DFT results

compound & symmetry & case & functional & calculated bandgap energy [eV] & expt. \\
\hline
TaPtAs$_2$Br$_2$ & Pm & sheet, 1 layer & DFT-LDA & 0.0 & - \\
BeZnSTe & R3m & - & HSE06@PBE & 1.7 & - \\
InGaS2 & P63mc & sheet, 1 layer & HSE06+D3(BJ) & 2.9 & - \\
ordered Ta$_{0.5}$Nb$_{0.5}$N & Imm2 & - & WC & 0.0 & - \\
In$_2$GaP$_3$ & Cmc2$_1$ & - & DFT-LDA & 0.9 & - \\
MoGeSi & P2$_1$/m & - & GGA-PBE & 0.0 & - \\
ordered Sn$_{0.25}$Si$_{0.25}$Ge$_{0.5}$ (100) & C2/m & 20.5 Å film, hydrogen-capped & SCAN & 0.2 & - \\
rhombohedral Bi2Se3 & R-3m & sheet, 1 layer & PBE0@PBE & 2.0 & Bi2Se3 (tetradymite-type, 6 quintuple layers, R-3m): optical gap 0.5 eV (few layers, film, 6 layers, optical absorption) \\
2H-indium(III) arsenide (10-10) & - & 7.4 Å film & DFT-LDA & 0.8 & InAs (wurtzite, P63mc): band gap 0.48 eV (nanostructure, 10 K, polarized photocurrent spectroscopy) \\
SnGe$_4$Se$_2$Te$_3$ (010) & Cm & 8.2 Å film & GGA-PBEsol & 0.5 & - \\
F$_6$InSc & #148 & - & HSEsol & 8.2 & - \\
aluminum orthophosphate (100) & I-4 & 5.1 Å film & GGA-PBE & 5.8 & bulk AlPO4 (phase not stated): optical gap 8.1 eV \\